DFT (r2SCAN) run on CoNi3Cu4 in No. 99 finished: magnetic moment = 0.44 μB per atom
TM run on D019 Fe3Ge in P63/mmc, spins parallel finished: magnetic moment = 1.62 μB per atom; vs measured: Fe3Ge (hexagonal DO19, P63/mmc): saturation moment per atom = 1.637 μB (5 K, VSM magnetometry)
HLE16 run on Nd2Zr2O7 in No. 12, lattice fixed to that of Gd2Zr2O7 finished: magnetic moment = 0.55 μB per atom
DFT (r2SCAN) run on NpPt2Ge2 in I4/mmm (remark: not the ground state) finished: magnetic moment = 0.87 μB per atom